Calculated properties

Within MACE-MPA-0 (machine-learned potential), BaPO₃ [P2₁/c] is found to have a lowest optical phonon at the zone centre (negative if imaginary) of 52.52 cm⁻¹.
Within PET-OMAD-S (machine-learned potential), WPdGe [P6̄2m] is found to have a lowest optical phonon at the zone centre (negative if imaginary) of 101.8 cm⁻¹.
PbAl₂HfO₆ [R32] was studied in MACE-MPA-0 (machine-learned potential), where its lowest optical phonon at the zone centre (negative if imaginary) equals -219.8 cm⁻¹.
Within SevenNet-0+D3(BJ) (machine-learned potential), Cu₂InAlO₄ [C2/m] is found to have a lowest optical phonon at the zone centre (negative if imaginary) of 99.61 cm⁻¹.
hexagonal WC [P6̄m2] (-1.5% biaxial strain parallel to (0001)) was studied in PET-OMat-S (machine-learned potential), where its lowest optical phonon at the zone centre (negative if imaginary) equals 586.4 cm⁻¹.
ZrHfO4 [P4/mmm] (at 15 GPa) was studied in PBEsol, where its lowest optical phonon at the zone centre (negative if imaginary) equals -171.4 cm⁻¹.
Within PET-MAD-S 1.6+D3(BJ) (machine-learned potential), InBNP [P3m1] is found to have a lowest optical phonon at the zone centre (negative if imaginary) of 132.7 cm⁻¹.
Within rVV10, ordered Sn₀.₅Ge₀.₅O [P4/nmm] (-0.75% biaxial strain parallel to (001)) is found to have a lowest optical phonon at the zone centre (negative if imaginary) of 33.33 cm⁻¹.
cubic PbTiO₃ [Pm3̄m] (at a pressure of 12 GPa) was studied in PET-OMat-S (machine-learned potential), where its lowest optical phonon at the zone centre (negative if imaginary) equals -112.9 cm⁻¹.
Within PET-OMat-S+D3(BJ) (machine-learned potential), ordered Hf₀.₅Ti₀.₅S₂ [P3̄m1] (-2% biaxial strain parallel to (0001)) is found to have a lowest optical phonon at the zone centre (negative if imaginary) of 36.66 cm⁻¹.
Hg₂Zn₆S₇Se [P3m1] was studied in Stillinger-Weber (force field), where its lowest optical phonon at the zone centre (negative if imaginary) equals 25.02 cm⁻¹.
Within PBEsol, MgZnGe₂O₆ [C2/c] is found to have a lowest optical phonon at the zone centre (negative if imaginary) of 92.40 cm⁻¹.
Within LDA, TiSnS₃Se [P3m1] is found to have a lowest optical phonon at the zone centre (negative if imaginary) of 32.56 cm⁻¹.
Within PET-MAD-S 1.6 (machine-learned potential), ZrTaCN [P4/mmm] is found to have a lowest optical phonon at the zone centre (negative if imaginary) of 137.9 cm⁻¹.
Within SevenNet-l3i5 (machine-learned potential), Zr₃Mo₂WN₆ [P3m1] is found to have a lowest optical phonon at the zone centre (negative if imaginary) of 55.72 cm⁻¹.
Within PBE, a sheet of ZrSe₂ is found to have a lowest optical phonon at the zone centre (negative if imaginary) of 94.20 cm⁻¹.
Experimentally, Ga2O3 (β, C2/m) has an electronic permittivity of 3.57 and a refractive index of 1.89. Ga₂O₃ [P3₁21] was studied in PBEsol, where its lowest optical phonon at the zone centre (negative if imaginary) equals 76.80 cm⁻¹, its mean electronic relative permittivity equals 3.583 and its long-wavelength refractive index (mean over directions) equals 1.893.
Cu₂O [Pn3̄m] ([110] axis strained by +4.5%, remaining dimensions unchanged) was studied in PBE, where its lowest optical phonon at the zone centre (negative if imaginary) equals 74.25 cm⁻¹.
When CsCdBr3 (P63/mmc) is measured, the refractive index is 1.76 (at 1000 nm, quoted in a review table). hexagonal CsCdBr₃ was studied in r²SCAN, where its lowest optical phonon at the zone centre (negative if imaginary) equals 25.04 cm⁻¹, its mean electronic relative permittivity equals 3.182, its long-wavelength refractive index (mean over directions) equals 1.784 and its birefringence (extraordinary less ordinary index) equals 0.054.
ordered HgS₀.₅Se₀.₅ [P3m1] was studied in vdW-DF, where its lowest optical phonon at the zone centre (negative if imaginary) equals 18.91 cm⁻¹.
Within r²SCAN, a sheet of HfZrSe4 (+3% uniaxial strain along a shortest lattice vector) is found to have a lowest optical phonon at the zone centre (negative if imaginary) of 55.31 cm⁻¹.
Ta₃Fe₃S₈ [R3̄m] was studied in MACE-MPA-0 (machine-learned potential), where its lowest optical phonon at the zone centre (negative if imaginary) equals -150.3 cm⁻¹.
TaTi₂N₃ [P6̄m2] was studied in MACE-MPA-0 (machine-learned potential), where its lowest optical phonon at the zone centre (negative if imaginary) equals 121.8 cm⁻¹.
Within MACE-MPA-0 (machine-learned potential), Ba₃Al₂TiO₈ [Cm] is found to have a lowest optical phonon at the zone centre (negative if imaginary) of 59.60 cm⁻¹.
GeSi₅C₅Sn [P3] was studied in PET-OMat-S (machine-learned potential), where its lowest optical phonon at the zone centre (negative if imaginary) equals 139.2 cm⁻¹.
Within PBEsol, Pt3Hg [Pm-3m] (+0.8% biaxial strain in the (111) plane) is found to have a lowest optical phonon at the zone centre (negative if imaginary) of 97.51 cm⁻¹.
Within SevenNet-0 (machine-learned potential), Fe₆GaSn [P4/mmm] is found to have a lowest optical phonon at the zone centre (negative if imaginary) of 68.63 cm⁻¹.
Within SevenNet-0 (machine-learned potential), Cr5PtNi4 [P4/mmm] is found to have a lowest optical phonon at the zone centre (negative if imaginary) of 53.75 cm⁻¹.
Within PBE, ordered Si₀.₅Ge₀.₅ [Amm2] (+1.2% biaxial strain parallel to (100)) is found to have a lowest optical phonon at the zone centre (negative if imaginary) of 77.33 cm⁻¹.
Pt₂ZnSn [F4̄3m] (at a pressure of 16 GPa) was studied in PBEsol, where its lowest optical phonon at the zone centre (negative if imaginary) equals 123.8 cm⁻¹.
hexagonal diamond Si [P6₃/mmc] (+1.2% [11̄00] uniaxial strain) was studied in CHGNet 0.3.0 (machine-learned potential), where its lowest optical phonon at the zone centre (negative if imaginary) equals 147.4 cm⁻¹.
wurtzite InAs was studied in PBEsol, where its lowest optical phonon at the zone centre (negative if imaginary) equals 36.54 cm⁻¹.